Simulation summary

Within r2SCAN meta-GGA, Rb2GeIBr3 (Cm) is found to have a net moment of 0.00 μB/atom.

Within r2SCAN meta-GGA, MgPdSr (Pnma) is found to have a density of 4.84 g/cm³, an energy above competing phases of -23 meV/atom, a cohesive energy of 3.07 eV/atom and a states at Fermi level of 0.40 per eV per atom.

Within r²SCAN+rVV10, beta-copper(I) tetraiodomercurate(II) (I-42m) is found to have a volume of 32.1 Å³/atom. Experiment gives it a volume of 32.45 Å³/atom (diffraction).

Zn3BeTe4 (I-42m) was studied in r2SCAN meta-GGA, where its density-of-states mass of the electrons equals 0.409 mₑ, its electron mass in the lightest direction equals 0.22 mₑ, its electron mass in the heaviest direction equals 0.23 mₑ, its electrons' distance to the next band at their edge equals 0.26 eV, its density-of-states mass of the holes equals 1.233 mₑ and its hole mass in the lightest direction equals 0.493 mₑ.

Be<sub>2</sub>F<sub>6</sub>NaRb (P1) was studied in r²SCAN+rVV10, where its lowest optical vibration at Γ equals 62 cm⁻¹ and its highest vibration at Γ, with the longitudinal shift equals 1003 cm⁻¹.

Within HSE06 hybrid DFT, Cl<sub>6</sub>GePb<sub>2</sub> (P2<sub>1</sub>/c) is found to have a calculated least direct gap of 4.57 eV.

Within r2SCAN meta-GGA, BBaHO<sub>2</sub> (P2<sub>1</sub>/c) (remark: without LO-TO splitting) is found to have a top optical phonon of 2188 cm-1.

Within r²SCAN+rVV10, rubidium auride (Cmcm) is found to have an energy of formation of -0.26 eV/atom.

Within DD-r²SCANH with spin-orbit coupling, cubic perovskite barium stannate is found to have an excess of the least direct gap over the band gap by DD-r2SCANH of 0.38 eV.

BiF<sub>4</sub>Tl (P2<sub>1</sub>/m) was studied in rev-vdW-DF2, where its density equals 7.32 g/cm³ and its energy above competing phases equals 32 meV/atom.

stetindite (cerium(IV) silicate) was studied in r²SCAN+rVV10, where its energy of formation equals -3.39 eV/atom. Experimentally, it has a formation enthalpy of -1972 kJ/mol (powder, 298 K, oxide melt solution calorimetry).

Within r²SCAN+rVV10, Br<sub>3</sub>Cl<sub>2</sub>Sc (C2/m) is found to have an energy of formation of -1.51 eV/atom.

O<sub>3</sub>ScTi<sub>2</sub> (P-62m) was studied in r2SCAN meta-GGA, where its volume equals 10.8 Å³/atom.

Within PBEsol, harmonic, Ge<sub>2</sub>IrLa (Cmcm) (element: Ge) is found to have a lowest optical phonon at Γ (negative if imaginary) by PBEsol of 48 cm⁻¹, a highest phonon at Γ without the LO shift by PBEsol of 250 cm⁻¹, a lowest phonon among the waves that double the cell (negative if imaginary) by PBEsol of 31 cm⁻¹, a most imaginary phonon (negative, or 0 if there is none) by PBEsol of 0 cm⁻¹, a top of the phonon spectrum by PBEsol of 251 cm⁻¹ and a mean phonon frequency by PBEsol of 139 cm⁻¹.

Within r2SCAN meta-GGA, HLiPd (P4/mmm) is found to have a density of 6.29 g/cm³, an energy above competing phases of -8 meV/atom and a states at Fermi level of 0.17 per eV per atom.

CuSe<sub>4</sub>Zr<sub>2</sub> (Fd-3m) was studied in r2SCAN meta-GGA, where its energy of formation equals -1.30 eV/atom.

Within rev-vdW-DF2, BiTeI (R-3m) is found to have a density of 6.68 g/cm³. When BiTeI (P3m1) is measured, the density is 6.91 g/cm³.

Bi<sub>2</sub>LiNaZn<sub>2</sub> (P-3m1) was studied in r2SCAN meta-GGA, where its volume equals 24.3 Å³/atom.

Within r2SCAN meta-GGA, Sr3SnTe4 (I4/mmm) is found to have a net moment of 0.00 μB/atom.

BaPdS<sub>2</sub> (Cmcm) was studied in r2SCAN meta-GGA, where its density equals 4.94 g/cm³, its energy above competing phases equals 5 meV/atom and its cohesive energy equals 4.45 eV/atom.

LuBiMoO6 (Pca21) was studied in DFT (PBEsol), where its volume equals 13.2 Å³/atom.

Rb3Ag3Sn14Sb6 (Pm-3) was studied in HSE06 hybrid DFT, where its calculated least direct gap equals 0.18 eV.

Within r2SCAN meta-GGA, TiTa2S6 (P-31m) is found to have a volume of 20.4 Å³/atom.

ClO<sub>4</sub>Ta (C2/m) was studied in r²SCAN+rVV10, where its calculated least direct gap equals 2.54 eV.

Within HSE06 hybrid DFT, Ba<sub>2</sub>MgMoN<sub>4</sub> (I-4) is found to have a calculated band gap of 2.86 eV.

Within r²SCAN+rVV10, BiNTh (P4/nmm) is found to have a volume of 24.5 Å³/atom.

Within r²SCAN, from the optical spectrum, Al<sub>4</sub>CaMg (F-43m) is found to have a plasma energy of the free electrons of 6.83 eV.

Within r²SCAN+rVV10, AgAuCs<sub>3</sub>I<sub>5</sub> (Pnma) is found to have a volume of 43.7 Å³/atom.

Within Boltzmann transport at a constant relaxation time (r²SCAN's bands fitted to HSE06's, with spin-orbit coupling), lead telluride (P6<sub>3</sub>/mmc) (temperature: 600, bands: hse06) is found to have a Seebeck coefficient without doping at 600 K of -16 μV/K.

CaPtSr (Pnma) was studied in r2SCAN meta-GGA, where its net moment equals 0.00 μB/atom.

Within r2SCAN meta-GGA, Br<sub>3</sub>Li<sub>5</sub>O (P4/mmm) is found to have a volume of 16.8 Å³/atom.

Within r2SCAN meta-GGA, BIrLa (P2<sub>1</sub>3) is found to have a density of 10.49 g/cm³, an energy above competing phases of 148 meV/atom, a cohesive energy of 6.38 eV/atom and a states at Fermi level of 0.82 per eV per atom.